C7H6N2S (P21/m): calculated and measured properties

### Volume
| source | value | notes |
|---|---|---|
| r2SCAN+rVV10 | 10.29 Å³/atom | calculated |
| measured | 10.90 Å³/atom | 294 K, diffraction |